First-principles data

When tantalum(IV) selenide (TaSe₂) in P6₃/mmc, #194 is calculated with PBE+D3(BJ), the density is 8.965 g/cm³, the mean distance to the nearest neighbour is 2.595 Å, the lattice constant a is 3.426 Å, the lattice constant c is 12.35 Å and the mean distance from the Se site to its 3 nearest neighbours is 2.595 Å. When it is measured, the density is 8.669 g/cm³ (2H) and a = 3.43, c = 12.71 Å (powder X-ray diffraction).